compound  space group  case  theory  remark  result  measured
bcc SF6  Im-3m  at 2 GPa  rVV10  doubtful: two programs disagree under rVV10  atomic volume 13 Å3/atom  SF6 (C2/m) at ambient pressure: volume 12.64 Å³/atom (diffraction)
Zr$_{2}$MoAg  P4/mmm  -  MACE-MPA-0 (machine-learned potential)  -  bulk modulus K 120 GPa  -
ZnSi  R-3m  on the lattice of ZnAl  r2SCAN  -  ⟨d$_{NN}$⟩ 2.754 Å; mean distance between the silicon site and the 12 closest atoms 2.785 Å  -
WZ gallium arsenide  -  -  GFN1-xTB (tight binding)  -  lowest zone-centre optic mode frequency (negative when imaginary) 46.29 1/cm  -